Calculated properties

SiSn (space group P63/mmc) by PET-MAD-S 1.6 (machine-learned potential) => cell volume per atom 22.9 Å^3/atom
orthorhombic titanium(IV) oxide (TiO2) (space group No. 62) by Buckingham (force field) => cell volume per atom 17.1 Å^3/atom; vs observed: TiO2 (P42/mnm): volume = 10.40 Å³/atom (diffraction)
Mg2SiO4 (space group Pbam) by r²SCAN => cell volume per atom 8.8 Å^3/atom; vs observed: Mg2SiO4 (Pnma): volume = 10.37 Å³/atom (295 K, diffraction)
RhCu2Al6 (space group C2/m), at 15 GPa by optB88-vdW => cell volume per atom 15.1 Å^3/atom
tetragonal NbSiAs (space group No. 129) by MACE-MPA-0 (machine-learned potential) => cell volume per atom 16.4 Å^3/atom; vs observed: volume = 16.04 Å³/atom (diffraction)
monoclinic Mo3WS4Se4 (space group No. 6), -3% equibiaxial strain in (001) by PBE+D3(BJ) => cell volume per atom 17.7 Å^3/atom
tetragonal Ti2LaLiO6 (space group No. 123) by PBE => cell volume per atom 11.8 Å^3/atom
orthorhombic Zn3Hg2SeTe4 (space group No. 44), -3% equibiaxial strain in (001) by PET-OMat-S (machine-learned potential) => cell volume per atom 30.3 Å^3/atom
InB3N4 (space group P-43m) by PBE => cell volume per atom 8.1 Å^3/atom
Ta3Nb3Ge2 (space group R32) by PBEsol => cell volume per atom 16.7 Å^3/atom
hexagonal AgZr5Sb3 (space group No. 193) by SevenNet-l3i5 (machine-learned potential) => cell volume per atom 21.7 Å^3/atom
Na2TaNbO6 (space group R3), +1.5% biaxial strain in the (0001) plane by r²SCAN => cell volume per atom 12.1 Å^3/atom
monoclinic ZrHfCN (space group No. 6), +2% uniaxial strain parallel to [010] by PET-OMat-S (machine-learned potential) => cell volume per atom 12.5 Å^3/atom
tetragonal ScNaK2F6 (space group No. 123), +0.8% equibiaxial strain in (110) by PBE => cell volume per atom 16.3 Å^3/atom; vs observed: unstrained ScNaK2F6 (Fm-3m): volume = 15.20 Å³/atom (diffraction)
Ruddlesden-Popper Zr2Ba3S7 (space group No. 139), -2.4% equibiaxial strain in (001) by PET-MAD-S 1.6 (machine-learned potential) => cell volume per atom 26.0 Å^3/atom; vs observed: unstrained Zr2Ba3S7 (I4/mmm): volume = 26.55 Å³/atom (295 K, diffraction)
Zn2SSe (space group P3m1), -0.75% uniaxial strain along [0001] by Stillinger-Weber (force field) => cell volume per atom 21.4 Å^3/atom